Experimentally, C10H14O4Pt (P-1) has a = 5.724, b = 7.075, c = 7.942 Å (single crystal, 200 K, single-crystal X-ray diffraction, on the paper's own axes).
Q: What does HSE06+D3 give for C₁₀H₁₄O₄Pt in #2?
A: The cell parameter a is 5.788 Å, the lattice parameter b is 6.888 Å, the cell length c is 7.892 Å, the mass per unit volume is 2.410 g/cm^3, the mean distance to the closest neighbouring atom is 1.171 Å and the minimum first-shell distance around H is 1.080 Å.

Measurements on PuS (Fm-3m) find a density of 10.6 g/cm³ (100% theoretical density).
Task: estimate the GGA-PBEsol result for PuS in Pm-3m.
Answer: cell parameter a 3.359 Å, mass per unit volume 12.10 g/cm^3, mean distance to the closest neighbouring atom 2.909 Å and minimum distance from Pu to any other atom 2.909 Å

Task: estimate the r²SCAN result for PbHfO3 in P4mm.
Answer: cell parameter a 4.111 Å, cell length c 4.183 Å, mass per unit volume 10.19 g/cm^3, mean distance to the closest neighbouring atom 2.138 Å and minimum distance from Pb to any other atom 2.581 Å

Q: What does r²SCAN give for W₄CuAgGa₂ in #6 (+3% (001) biaxial strain)?
A: The cell parameter a is 4.508 Å, the lattice parameter b is 3.276 Å, the cell length c is 8.639 Å, the mass per unit volume is 13.63 g/cm^3, the mean distance to the closest neighbouring atom is 2.643 Å and the minimum first-shell distance around Ga is 2.605 Å.

Q: What does r²SCAN give for Fe4Ti3Si in Im-3m (at 15 GPa)?
A: The cell parameter a is 5.649 Å, the mass per unit volume is 7.279 g/cm^3, the mean distance to the closest neighbouring atom is 2.446 Å, the minimum first-shell distance around Ti is 2.446 Å, the longest Ti–X distance (X = first-shell neighbor) is 2.446 Å and the (V − V0)/V0 is -5.777 %.

Q: What does GGA-PBEsol give for Co4CN in Fdd2?
A: The cell parameter a is 8.533 Å, the lattice parameter b is 8.798 Å, the cell length c is 5.640 Å, the mass per unit volume is 8.212 g/cm^3 and the mean distance to the closest neighbouring atom is 1.861 Å.

Task: estimate the r²SCAN result for YGeTaO₆ in #149 (-3% (0001) biaxial strain).
Answer: cell parameter a 4.951 Å, cell length c 5.025 Å, mass per unit volume 6.826 g/cm^3, mean distance to the closest neighbouring atom 1.938 Å, minimum first-shell distance around O 1.884 Å and longest O–X distance (X = first-shell neighbor) 1.971 Å

Measurements on VB (Cmcm) find a = 3.059, b = 8.046, c = 2.971 Å (polycrystal, X-ray diffraction, on the paper's own axes). Measurements on unstrained VB (Cmcm) find a density of 5.62 g/cm³ (X-ray density).
Task: estimate the r²SCAN result for CrB-type vanadium monoboride (under uniaxial strain of -0.75% in the [100] direction).
Answer: cell parameter a 3.011 Å, lattice parameter b 8.021 Å, cell length c 2.964 Å, mass per unit volume 5.730 g/cm^3, mean distance to the closest neighbouring atom 2.005 Å and minimum first-shell distance around B 1.790 Å

Q: What does r2SCAN+rVV10 give for GeBiSbTe₄ in #11?
A: The cell parameter a is 7.457 Å, the lattice parameter b is 4.299 Å, the cell length c is 14.19 Å, the mass per unit volume is 6.777 g/cm^3, the mean distance to the closest neighbouring atom is 2.950 Å and the lattice angle β of the conventional cell is 100.0 °.

As measured, UAu2 (P6/mmm) has a = 4.756, c = 3.11 Å (diffraction).
Q: What does GGA-PBEsol give for UAu₂ in #191 (remark: not the ground state)?
A: The cell parameter a is 4.791 Å, the cell length c is 2.931 Å, the mass per unit volume is 18.01 g/cm^3 and the mean distance to the closest neighbouring atom is 2.821 Å.

Q: What does r2SCAN+D3(BJ) give for VTe₃ in #63 (at 2 gigapascals)?
A: The cell parameter a is 3.498 Å, the lattice parameter b is 12.86 Å, the cell length c is 8.388 Å, the mass per unit volume is 7.636 g/cm^3, the mean distance to the closest neighbouring atom is 2.716 Å and the minimum first-shell distance around V is 2.669 Å.

Task: estimate the r²SCAN result for SnGe₃Te₄ in #47.
Answer: cell parameter a 4.287 Å, lattice parameter b 6.087 Å, cell length c 8.598 Å, mass per unit volume 6.269 g/cm^3 and mean distance to the closest neighbouring atom 3.003 Å

Task: estimate the r2SCAN+rVV10 result for TiVMn2S8 in P-1 (P-1 order with 67% unlike pairs).
Answer: cell parameter a 6.542 Å, lattice parameter b 6.578 Å, cell length c 6.694 Å, mass per unit volume 3.515 g/cm^3 and mean distance to the closest neighbouring atom 2.354 Å

As measured, unstrained RbSmO2 (R-3m) has a = 3.595, c = 19.55 Å (diffraction).
Q: What does GGA-PBEsol give for RbSmO₂ in #166 (under uniaxial strain of +1.5% in the [0001] direction)?
A: The cell parameter a is 3.548 Å, the cell length c is 19.57 Å, the mass per unit volume is 6.256 g/cm^3, the mean distance to the closest neighbouring atom is 2.498 Å, the minimum first-shell distance around Sm is 2.352 Å and the longest Sm–X distance (X = first-shell neighbor) is 2.352 Å.

Task: estimate the r2SCAN+rVV10 result for Sb₄S₃ in #166.
Answer: cell parameter a 4.026 Å, cell length c 39.54 Å, mass per unit volume 5.236 g/cm^3, mean distance to the closest neighbouring atom 2.768 Å, minimum first-shell distance around S 2.700 Å and longest S–X distance (X = first-shell neighbor) 2.895 Å

When UH2O4 (Cmce) is measured, a = 4.242, b = 10.302, c = 6.868 Å (single crystal, single-crystal X-ray diffraction, on the paper's own axes). When unstrained UH2O4 (α, Cmce) is measured, the density is 6.73 g/cm³.
Q: What does r²SCAN give for alpha-UH₂O₄ (+2% (100) biaxial strain)?
A: The cell parameter a is 4.195 Å, the lattice parameter b is 10.52 Å, the cell length c is 7.036 Å, the mass per unit volume is 6.505 g/cm^3, the mean distance to the closest neighbouring atom is 1.322 Å and the (100) out-of-plane strain is -0.857 %.

Task: estimate the GGA-PBEsol result for Ba4AsBr5 in Immm.
Answer: cell parameter a 4.860 Å, lattice parameter b 8.747 Å, cell length c 18.26 Å, mass per unit volume 4.379 g/cm^3 and mean distance to the closest neighbouring atom 3.212 Å

Q: What does HSE06 give for Rb2KNb3O9 in P3m1 (at 3 GPa)?
A: The cell parameter a is 5.684 Å, the cell length c is 6.993 Å, the mass per unit volume is 5.370 g/cm^3, the mean distance to the closest neighbouring atom is 2.053 Å, the minimum first-shell distance around Nb is 1.871 Å and the longest Nb–X distance (X = first-shell neighbor) is 1.875 Å.

Task: estimate the r²SCAN result for Nd2Ir3RhGe4 in P-4m2 (at 5 GPa).
Answer: cell parameter a 4.219 Å, cell length c 9.985 Å, mass per unit volume 11.76 g/cm^3, mean distance to the closest neighbouring atom 2.595 Å and average Nd-site bond length (16 nearest neighbors) 3.243 Å

Task: estimate the HSE06 result for NaSrRhF6 in P312.
Answer: cell parameter a 5.545 Å, cell length c 5.164 Å, mass per unit volume 3.955 g/cm^3, mean distance to the closest neighbouring atom 2.064 Å, minimum first-shell distance around Rh 1.981 Å and longest Rh–X distance (X = first-shell neighbor) 1.981 Å

In experiments on Zr5Al4 (P63/mcm), a = 8.431, c = 5.775 Å (hexagonal Ti5Ga4-type, 300 K, powder XRD).
Q: What does r²SCAN give for Zr₅Al₄ in #193?
A: The cell parameter a is 8.442 Å, the cell length c is 5.792 Å, the mass per unit volume is 5.241 g/cm^3 and the mean distance to the closest neighbouring atom is 2.857 Å.

Task: estimate the r²SCAN result for CaPdPO₆ in #149 (-2.4% (0001) biaxial strain).
Answer: cell parameter a 4.761 Å, cell length c 5.101 Å, mass per unit volume 4.536 g/cm^3, mean distance to the closest neighbouring atom 1.790 Å, minimum first-shell distance around P 1.690 Å and longest P–X distance (X = first-shell neighbor) 1.690 Å

Experiment gives C3H6N8O (P21/c) a = 8.538 Å (single crystal, 115.75 K, single-crystal X-ray diffraction, on the paper's own axes).
Q: What does r2SCAN+D3(BJ) give for C₃H₆N₈O in #14 (at 4 gigapascals)?
A: The cell parameter a is 7.876 Å, the lattice parameter b is 6.986 Å, the cell length c is 11.35 Å, the mass per unit volume is 1.945 g/cm^3, the mean distance to the closest neighbouring atom is 1.189 Å and the minimum first-shell distance around N is 1.018 Å.

Measurements on Bi2GeO5 (Cmc21) find a = 15.667, b = 5.493, c = 5.376 Å (diffraction, on the paper's own axes).
Q: What does r²SCAN give for Bi₂GeO₅ in #36 (+2% (100) biaxial strain)?
A: The cell parameter a is 15.50 Å, the lattice parameter b is 5.632 Å, the cell length c is 5.508 Å, the mass per unit volume is 7.882 g/cm^3, the mean distance to the closest neighbouring atom is 1.957 Å and the minimum first-shell distance around O is 1.735 Å.

Q: What does GGA-PBEsol give for MoRuIrO₆ in #156 (-1.2% (0001) biaxial strain)?
A: The cell parameter a is 3.422 Å, the cell length c is 8.366 Å, the mass per unit volume is 9.500 g/cm^3, the mean distance to the closest neighbouring atom is 2.075 Å, the minimum first-shell distance around Mo is 2.095 Å and the longest Mo–X distance (X = first-shell neighbor) is 2.151 Å.

In experiments on KCN (Pmmn), a = 4.187 Å (45 K, time-of-flight neutron powder diffraction, on the paper's own axes). In experiments on KCN (NaCl structure, Fm-3m), the density is 1.548 g/cm³.
Task: estimate the GGA-PBEsol result for KCN (potassium cyanide) in #59.
Answer: cell parameter a 4.156 Å, lattice parameter b 6.074 Å, cell length c 5.276 Å, mass per unit volume 1.624 g/cm^3 and mean distance to the closest neighbouring atom 1.730 Å

Task: estimate the r²SCAN result for Ag₅Al₂ in #139 (at 7.5 gigapascals) (remark: doubtful: the k-mesh, or the interpolation on it, may be too coarse).
Answer: cell parameter a 3.126 Å and cell length c 22.30 Å

Task: estimate the r²SCAN result for Ti₃GeN₂ in #194 (-2.25% (112̄0) biaxial strain).
Answer: cell parameter a 2.967 Å, cell length c 17.48 Å, mass per unit volume 5.972 g/cm^3, mean distance to the closest neighbouring atom 2.164 Å, minimum first-shell distance around Ge 2.643 Å and longest Ge–X distance (X = first-shell neighbor) 3.057 Å

Q: What does r2SCAN+D3(BJ) give for CFN in #44?
A: The cell parameter a is 4.147 Å, the cell length c is 5.347 Å, the mass per unit volume is 1.562 g/cm^3, the mean distance to the closest neighbouring atom is 1.187 Å, the minimum first-shell distance around N is 1.156 Å and the longest N–X distance (X = first-shell neighbor) is 1.156 Å.

Task: estimate the r²SCAN result for Pt₂Ni₃B₂ in #12 (at 4.5 gigapascals).
Answer: cell parameter a 7.982 Å, lattice parameter b 3.013 Å, cell length c 6.491 Å, mass per unit volume 13.54 g/cm^3, mean distance to the closest neighbouring atom 2.089 Å and minimum first-shell distance around Pt 2.215 Å

Q: What does r²SCAN give for La₂CoIr₃B₄C₂ in #21?
A: The cell parameter a is 5.417 Å, the lattice parameter b is 10.44 Å, the cell length c is 5.420 Å, the mass per unit volume is 10.62 g/cm^3 and the mean distance to the closest neighbouring atom is 1.942 Å.

Q: What does r²SCAN give for PtTi₄Al₅ in #83 (under uniaxial strain of +2.4% in the [001] direction)?
A: The cell parameter a is 7.135 Å, the cell length c is 3.105 Å, the mass per unit volume is 5.477 g/cm^3, the mean distance to the closest neighbouring atom is 2.679 Å, the minimum first-shell distance around Pt is 2.589 Å and the longest Pt–X distance (X = first-shell neighbor) is 2.589 Å.